Computed values

Crystal; Space group; Case; experiment; Theory; Volume [Å³/atom]
hexagonal SrRu2Ga3; P6/mmm, No. 191; -; -; PET-MAD-S 1.6 (machine-learned potential); 18.2
LuGe2TaO8; I-4; -; -; r2SCAN; 10.4
hexagonal AgCuFe2O4; P-6m2, No. 187; -; -; PBEsol; 10.2
monoclinic TaMo; C2/m, No. 12; -; -; r2SCAN; 16.7
MgCdZn3S5; R3m; -2% biaxial strain in the (0001) plane; -; r2SCAN+D4; 20.5
monoclinic sulfur mononitride; P21/c, No. 14; under 1.5 GPa pressure; -; rev-vdW-DF2; 15.5
Al7P2As3Sb2; R3m; -; -; PBEsol; 23.8
cubic Sc2AgIn; Fm-3m, No. 225; -; -; PBEsol; 20.6
NaAlVO4; I-4; -; -; LDA; 14.1
LaIrAl5; P4/mmm; -; -; vdW-DF; 20.4
trigonal antimony(III) sulfide; P-3m1, No. 164; -; Sb2S3 (Pnma): volume 24.22 Å³/atom (128 K, diffraction); rev-vdW-DF2; 24.9
tetragonal manganese distannide; I4/mcm, No. 140; -; volume 20.13 Å³/atom (diffraction); HSE06; 22.7
orthorhombic CsNa2Bi; Pmmn, No. 59; -; -; PET-OMAD-S (machine-learned potential); 39.6
monoclinic Rh2Co3Ni; C2/m, No. 12; under uniaxial strain of +1% in the [001] direction; -; HSE06; 12.9
rhombohedral MgHg4Se3Te2; R3m, No. 160; -; -; AM05; 31.4
rhombohedral La2PtTe; R-3m, No. 166; -; -; PBEsol; 29.8
Ti3MoIr2; Cmmm; -; -; PBEsol; 14.7
tetragonal In2NAs; P-4m2, No. 115; -; -; PET-OMAD-S (machine-learned potential); 21.1
alpha-silver gallium oxide; -; -; AgGaO2 (Pna21): volume 13.59 Å³/atom (293 K, diffraction); LDA; 11.5
cubic HfAuGa; F-43m, No. 216; +1% (001) biaxial strain; -; PET-OMat-S (machine-learned potential); 20.6
hexagonal tantalum diboride; -; -; volume 8.81 Å³/atom (diffraction); SCAN; 9.0
tetragonal CoMoCu; P4/nmm, No. 129; -; -; PBEsol; 12.4
tetragonal Tl2NiBr5; I4mm, No. 107; -; -; PBEsol; 30.0
orthorhombic La2PtSi3; Pmm2, No. 25; -; -; r2SCAN; 22.0